DFT results

crystal; space group; case; experiment; method; remark; result
Sr3Mg2Cu2As4; P-3m1; Sc_{Mg}, 1/8 substitution; -; vdW-DF3-opt2; doubtful: it includes the strain energy of another functional's geometry; substitution energy E_sub -0.06 eV
GdCuO2; -; (11-20)-oriented film, ~7 Å thick, indexed on the ordered crystal's axes, outermost Gd replaced by La; -; HSE06; -; electron affinity (EA) 0.97 eV
MAX-phase Ti2GaC; -; Cl_{C}, 1/8 substitution; -; vdW-DF3-opt1; doubtful: it includes the strain energy of another functional's geometry; substitution energy E_sub 1.26 eV
Hf2Sn2S5Se3; Pm; neutral Sn-on-S antisite (site 2 of 5), 24-atom cell, from the pure elements; -; SevenNet-0 (machine-learned potential); doubtful: it includes the strain energy of another functional's geometry; formation energy E_f 2.58 eV
TaMo15Ga8C8; P3m1; -; -; r2SCAN+SOC; -; D(E) averaged from about 0.4 eV below to about 0.4 eV above EF 0.550 states/eV per atom
Si2CGe; Cmm2; neutral V_{C} (site 2 of 2), 32-atom cell, μi = μi(pure element); -; r²SCAN; -; formation energy E_f 1.82 eV
Ca8Mg2Rh; -; (001)-oriented film, slab thickness of about 13 Å, surface indexed in the ordered cell; -; PBEsol; -; work function φ 2.94 eV
In4NAs2Sb; R3m; -; -; r2SCAN+SOC; -; D(E) averaged from about 0.4 eV below to about 0.4 eV above EF 0.102 states/eV per atom
BaIr2B2; I4/mmm; (101) face, 7.4 Å thick film; -; r²SCAN; -; D(E) averaged from about 0.2 eV below to about 0.2 eV above EF 0.474 states/eV per atom
Ta2GaC MAX phase; -; Ni_{Ga}, 1/8 substitution; -; r²SCAN; -; "lattice parameter along the a axis 3.108 Å; c-axis length 13.49 Å; mean dopant-site bond length (CN = 12) 2.942 Å; atomic volume change ΔΩ/Ω0 -0.447 %"
titanium ditelluride; P63mc; two-dimensional structure, 2-layer; TiTe2 (1T-CdI2 type, P-3m1): work function = 5.5 eV ((001) face, very-low-energy electron diffraction); rVV10; doubtful: the result may have an error that comes from the set-up or the analysis; work function φ 5.03 eV
Cr2Fe; Fmmm; -; -; SevenNet-0 (machine-learned potential); -; "shear modulus (VRH average) 47.56 GPa; E_VRH 130.9 GPa; Poisson's ratio (Voigt–Reuss–Hill average) 0.377; longitudinal sound velocity vl (polycrystalline) 5.577 km/s; transverse elastic wave velocity in the polycrystal 2.480 km/s; elastic Debye temperature θD 369.8 K"
ZrS2Br2; -; Sb_{S} (site 1 of 2) in a sheet, with 8.33% antimony; -; r²SCAN; -; "calculated widest gap in the density of states around EF 0.779 eV; calculated HOMO-LUMO gap 0.779 eV"
Au2Ni3Sn2; R-3m; -; -; r²SCAN; -; "lattice parameter along the a axis 4.320 Å; c-axis length 20.40 Å; ρ_calc 12.20 g/cm3; ⟨dNN⟩ 2.585 Å; minimum interatomic distance 2.503 Å"
ordered Ba0.5Sr0.5PtGa; P-3m1; (11-20) face, 4.4 Å thick film; -; r²SCAN; doubtful; D(E) averaged from about 0.2 eV below to about 0.2 eV above EF 0.400 states/eV per atom
Nb3VO8; Pm; -; -; SevenNet-l3i5 (machine-learned potential); -; mean atomic volume 13.6 Å³ per atom
InAl5P2As4; P1; -; -; PBEsol; -; mean atomic volume 22.8 Å³ per atom
YCu4; I4/mmm; Lu_{Y}, with 25% lutetium; -; r²SCAN; -; D(E) averaged from about 0.4 eV below to about 0.4 eV above EF 0.427 states/eV per atom
YCu6Ge2; P4/mmm; neutral V_{Cu} (6-fold site), 36 atoms/cell; -; r²SCAN; -; "avg. 1NN radial relaxation around the defect (+ outward, − inward) -0.136 Å; largest displacement of a host atom 0.183 Å"
KLiO; Cmce; (010) face, 9.5 Å thick film; -; r²SCAN; -; ionization potential (IP) 4.02 eV
BaAgSi; -; (11-20)-oriented film, ~11 Å thick, indexed on the ordered crystal's axes, outermost Ag replaced by Cu; -; vdW-DF3-opt1; -; D(E) averaged from about 0.2 eV below to about 0.2 eV above EF 0.806 states/eV per atom
La5AgSn2; I4/mmm; Li_{Ag}, 1/4 substitution; -; r2SCAN+rVV10+SOC; -; D(E) averaged from about 0.4 eV below to about 0.4 eV above EF 0.996 states/eV per atom
HfTe; P-6m2; -; -; WC+SOC; -; D(E) averaged from about 0.2 eV below to about 0.2 eV above EF 0.131 states/eV per atom
Mn5Si; P-62m; (10-10) face, 14.7 Å thick film; -; PBEsol; doubtful; "⟨dNN⟩ 2.379 Å; slab thickness between the outermost nuclei 13.57 Å; minimum interatomic distance 2.275 Å"
Ti2Se3; R-3c; (11-20) face, 12.5 Å thick film; -; r²SCAN; -; D(E) averaged from about 0.2 eV below to about 0.2 eV above EF 0.637 states/eV per atom
In5Ga2AlN8; P3m1; neutral N vacancy (site 7 of 8), 48-atom cell, from the pure elements; -; r2SCAN+D3(BJ); -; formation energy E_f 1.83 eV
V8Au; I4/mmm; (100) surface, 17.7 Å film; -; r²SCAN; doubtful: a missing or small moment may come from starting with too little spin, or none; D(E) averaged from about 0.2 eV below to about 0.2 eV above EF 1.132 states/eV per atom
In3Ga2As2Sb3; C2; -; -; vdW-DF-cx; -; calculated HOMO-LUMO gap 0.000 eV
NiCdF6; R-3; neutral Ni_{i}, 32 atoms/cell; -; DD-r2SCANH; -; "calculated widest gap in the density of states around EF 2.359 eV; calculated HOMO-LUMO gap 0.000 eV; net μ_spin per cell 4 μB; largest on-site spin moment 1.770 μB"
spinel Mg2VO4; -; Al_{Mg}, 1/8 substitution; -; HSE06; -; "net μ_spin per cell 5 μB; largest on-site spin moment 1.225 μB"
WRh3; Pm-3m; (111) face, 11.0 Å thick film; -; PBEsol; -; D(E) averaged from about 0.2 eV below to about 0.2 eV above EF 0.752 states/eV per atom
ordered Mg0.125Cd0.25Zn0.625O; Pm; -; -; HSE06; -; "calculated widest gap in the density of states around EF 1.871 eV; calculated HOMO-LUMO gap 1.871 eV"